DFT results

TcRu (P-6m2) by r²SCAN => net magnetic moment 0.00 μB per atom
Cd2Zn2TeSe3 (C2) by DD-RSH-CAM with spin-orbit coupling => computed band gap 2.09 eV
SrZnAsF (P4/nmm) by HSE => computed least direct gap 1.51 eV, computed band gap with spin-orbit coupling 1.40 eV
CsCl-type ZrZn by r2SCAN, from the Fermi surface => mean plasma frequency 1.87 eV
Ag2PdO2 (Immm) by HSEsol => volume 13.3 Å³ per atom [expt.: volume = 13.56 Å³/atom (diffraction)]
Pd4SnSi (Pmc21) by r2SCAN+rVV10 => computed band gap 0.00 eV
Dy2Ni2Al (Immm) by r²SCAN (remark: 4f moments left out) => net magnetic moment 0.00 μB per atom
SrCu2Sn2 (I4/mmm) by r²SCAN => density 6.69 g/cm³, energy above competing phases 25 meV/atom, cohesive energy 3.57 eV/atom, states at Fermi level 0.31 per eV per atom
Ta3WMo (C2/m) by r²SCAN => density 16.07 g/cm³, energy above competing phases -2 meV/atom, cohesive energy 7.63 eV/atom, states at Fermi level 0.76 per eV per atom
Cs3FeO3 (P21/c) by r²SCAN => volume 23.8 Å³ per atom
Cr9CoB6 (I4/m) by r²SCAN => shear modulus 192.3 GPa, Young's modulus 439 GPa
α-BaZr(PO4)2 by r2SCAN+rVV10 => density 3.94 g/cm³, energy above competing phases -11 meV/atom, cohesive energy 6.29 eV/atom
rock-salt MgSe (Fm-3m) by derived from diffusion Monte Carlo on cohesion (with LDA's fixed nodes) and from the RPA on formation and cohesion (on r2SCAN's orbitals) => shortfall of the RPA's cohesive energy 0.14 eV per atom
Cs2Te2 (P63/mmc) by r²SCAN => computed band gap 1.23 eV
Ga3AlSe4 (P63mc) by r2SCAN+rVV10 => formation energy -0.72 eV per atom
BaLaZnRuO6 (P1), (1-10) surface by r²SCAN (remark: may be polar) => surface energy 1.16 J/m²